Computed values

Calculations on MgCr2O4 (space group Cmcm) with rVV10 yield an elastic constant C33 of 349 GPa, an elastic constant C44 of 115 GPa and an elastic constant C66 of 113 GPa. Calculations on braunite Mn7SiO12 with B3LYP yield a volume per atom of 10.7 Å³/atom. In experiments on it, the volume is 10.38 Å³/atom (diffraction). Calculations on half-Heusler niobium iron antimonide with vdW-DF2 yield a formation energy from the elements of -0.16 eV atom⁻¹. With optB88-vdW, we obtain for magnesium aluminum oxide spinel (space group Fd-3m) an elastic constant C33 of 265 GPa, an elastic constant C44 of 145 GPa and an elastic constant C66 of 145 GPa. In experiments on it, the C44 is 153 GPa (spinel, single crystal). Calculations on KPb2Cl5 (space group P21/c) with PBE (remark: it relaxed far from the starting structure; without LO-TO splitting) yield a highest phonon wavenumber at q = 0 (without LO–TO splitting) of 205 cm⁻¹. With HLE17, we obtain for HgSb4S8 (space group C2/c) (on the r2SCAN+rVV10 structure) a computed Eg of 1.59 eV. Measurements on HgSb4S8 (C2/c) find a band gap of 1.6 eV (295 K, p-type). With vdW-DF2, we obtain for rutile (titania) a volume per atom of 11.1 Å³/atom. As measured, it has a volume of 10.40 Å³/atom (diffraction). Calculations on C15 LuFe2 (space group Fd-3m) with revPBE yield an a of 7.212 Å. In the lab, it shows a = 7.222 Å (C15 Cu2Mg type). Calculations on InSb2S4Cl (space group C2/m) with optB88-vdW yield an a of 20.017 Å, a b-axis lattice constant of 3.902 Å, a lattice parameter c of 11.545 Å and a β of 118.27 degrees. Measurements on it find a = 19.877, b = 3.852, c = 11.484 Å (293 K, X-ray diffraction, on the paper's own axes). Calculations on szomolnokite (FeSO4·H2O) (space group C2/c) with HSE06 yield an isotropic modulus of rigidity of 25.2 GPa, a Young's modulus of a randomly oriented polycrystal of 64.4 GPa, a ν (polycrystalline) of 0.276, an elastic constant C11 of 117 GPa, an elastic constant C12 of 55.6 GPa and an elastic constant C13 of 29.4 GPa. Calculations on B1 barium sulphide (structure relaxed with r2SCAN+rVV10) with QSGW yield a computed smallest direct gap of 4.71 eV. As measured, BaS (Fm-3m) has a smallest direct gap of 3.94 eV (NaCl structure, 2 K, at X). With HSE06, we obtain for bixbyite scandia an elastic constant C33 of 292 GPa, an elastic constant C44 of 94.7 GPa and an elastic constant C66 of 94.7 GPa. With PBE+D3, we obtain for orthorhombic ruthenium sesquisilicide a volume per atom of 13.5 Å³/atom. Measurements on Ru2Si3 (Pbcn) find a volume of 13.45 Å³/atom (diffraction). With B3LYP, we obtain for scheelite-type BaWO4 (space group I41/a) a formation energy from the elements of -2.91 eV atom⁻¹. In experiments on it, the formation enthalpy is -1703 kJ/mol (298 K). With BLYP, we obtain for Pd2TiIn (space group Fm-3m) a volume per atom of 17.7 Å³/atom. Calculations on AgBiP2S6 (space group P-1) with HSE06 (remark: it relaxed far from the starting structure) yield a formation energy from the elements of -0.32 eV atom⁻¹. With BEEF-vdW, we obtain for thorium oxysulfide (space group P4/nmm) an a of 3.992 Å and a lattice parameter c of 6.820 Å. In experiments on it, a = 3.963, c = 6.746 Å (PbFCl type). Calculations on zinc-blende cuprous bromide with SCAN yield a K0 of 50 GPa. When it is measured, the bulk modulus is 38.7 GPa. Calculations on GdAg2 (space group I4/mmm) with optB88-vdW yield an a of 3.772 Å and a lattice parameter c of 9.324 Å. Measurements on GdAg2 (I4/mmm) find a = 3.726 Å (C11 type). With r2SCAN+rVV10, we obtain for kalininite (zinc thiochromite) a formation energy from the elements of -1.08 eV atom⁻¹. Calculations on Heusler Rh2MnSn (space group Fm-3m) with r2SCAN+rVV10 yield an a of 6.230 Å. Experimentally, it has a = 6.242 Å (diffraction). With r2SCAN+D4, we obtain for β-germanium(IV) nitride (space group P63/m) a volume per atom of 12.2 Å³/atom. Calculations on BaMn2Sb2 (space group I4/mmm) with vdW-DF-cx yield a volume per atom of 25.7 Å³/atom. With r2SCANh, we obtain for ErAG (space group Ia-3d) a volume per atom of 10.6 Å³/atom. In experiments on it, the volume is 10.72 Å³/atom (102 K, diffraction). Calculations on hexagonal MnPtGa with r2SCAN0 yield a spin contribution to the Mn magnetic moment of 4.39 Bohr magnetons. Calculations on Nb2AlC MAX phase (space group P63/mmc) with HSEsol yield a K0 of 191 GPa. Experiment gives it a bulk modulus of 165 GPa (polycrystal, ultrasonic speeds of sound). With r2SCAN, we obtain for cubic zirconium(IV) nitride an a of 6.776 Å. As measured, it has a = 6.74 Å (cubic (c-Zr3N4)). Calculations on Co2MnSn (space group Fm-3m) with optB86b-vdW yield an a of 5.940 Å. Experimentally, it has a = 5.984 Å. With evGW0, we obtain for Li2O (space group Fm-3m) (on the r2SCAN structure) a computed smallest direct gap of 9.10 eV. Calculations on Nb2C (space group Pnma) with vdW-DF3-opt2 yield a volume per atom of 13.9 Å³/atom. Calculations on NaSc(SeO3)2 (space group Pnma) with r2SCAN yield an a of 12.783 Å, a b-axis lattice constant of 5.496 Å and a lattice parameter c of 8.152 Å. When it is measured, a = 12.807, b = 5.465, c = 8.141 Å (298 K, diffraction, on the paper's own axes). With B3LYP, we obtain for praseodymium scandate (space group Pnma) an a of 5.858 Å, a b-axis lattice constant of 8.119 Å and a lattice parameter c of 5.652 Å. As measured, it has a = 5.78, b = 8.025, c = 5.608 Å (diffraction, on the paper's own axes).